{"compound": "In2S2Se(100) surface", "space_group": "C2", "system": "14.8 Å film", "method": "rVV10", "ionization potential [eV]": 6.02}
{"compound": "Al2SiO5(001) surface", "space_group": "Cmcm", "system": "4.5 Å film", "method": "HSE06@PBE", "ionization potential [eV]": 6.59}
{"compound": "Al3BN4", "system": "sheet", "method": "LDA", "ionization potential [eV]": 5.59}
{"compound": "baddeleyite-type TiO2(001) surface", "system": "12.3 Å film", "method": "HSE06", "ionization potential [eV]": 8.60, "measured": "TiO2 (P42/mnm): ionisation energy 7.36 eV (single crystal, (001) face, photoelectron spectroscopy)"}
{"compound": "cuprite Cu2O(111) surface", "system": "9.9 Å film", "method": "PBEsol+D3", "ionization potential [eV]": 5.01, "measured": "ionisation energy 5.62 eV (cuprite, simple cubic, (111) face, 300 K, photoemission with 6 eV laser light)"}
{"compound": "SnBiSbTe4", "space_group": "R3m", "system": "isolated sheet, 2 layers", "method": "HSE06@PBE", "remark": "doubtful", "ionization potential [eV]": 4.97}
{"compound": "Sb2Se3", "space_group": "Pnma", "system": "sheet, 1 layer", "method": "HSE06@PBE", "ionization potential [eV]": 5.48, "measured": "Sb2Se3 (orthorhombic, Pbnm setting, Pnma): ionisation energy 5.13 eV ((100) face, XPS valence band edge and secondary electron cut-off)"}
{"compound": "ZrOSe(001) surface", "space_group": "P213", "system": "11.6 Å film", "method": "LDA", "ionization potential [eV]": 4.74}
{"compound": "cristobalite SiO2(001) surface", "space_group": "P41212", "system": "7.0 Å film", "method": "HSE06", "ionization potential [eV]": 9.32, "measured": "SiO2 (amorphous): ionisation energy 9.4 eV"}
{"compound": "Si3GeSn2(11-20) surface", "space_group": "P3m1", "system": "4.1 Å film, hydrogen-capped", "method": "PBEsol", "ionization potential [eV]": 4.98}
{"compound": "hexagonal LiO(11-20) surface", "system": "4.7 Å film", "method": "PBE", "ionization potential [eV]": 4.42}
{"compound": "LaLuO3(010) surface", "space_group": "P21/m", "system": "5.6 Å film", "method": "PBE", "ionization potential [eV]": 3.87}
{"compound": "PbCdSeTe(11-20) surface", "space_group": "R3m", "system": "4.3 Å film", "method": "PBEsol", "ionization potential [eV]": 5.07}
{"compound": "ZnGeAs2(11-20) surface", "space_group": "R3m", "system": "4.0 Å film", "method": "PBEsol", "ionization potential [eV]": 5.37}
{"compound": "CdSnCl6", "system": "neutral chlorine on the tin site in a sheet, 32-atom cell", "method": "HSE06", "ionization potential [eV]": 8.23}
{"compound": "cubic diamond (C)", "system": "(111) surface, 6.2 Å film, hydrogen-capped", "method": "AM05", "ionization potential [eV]": 3.70}